formula & space group & system & theory & cell volume per atom [Å^3/atom] & experiment \\
\hline
cesium tin tribromide & I4/mcm & - & SCAN+rVV10 & 38 & - \\
Ag₂In₂Se₃S & Pm & +1% uniaxial strain along [010] & hybrid DFT (HSE06) & 28 & - \\
A15 Ta₃Sn & - & - & DFT (r2SCAN) & 19 & volume = 18.36 Å³/atom (diffraction) \\
Ru₂Ni & P3̄m1 & - & DFT (r2SCAN) & 13 & - \\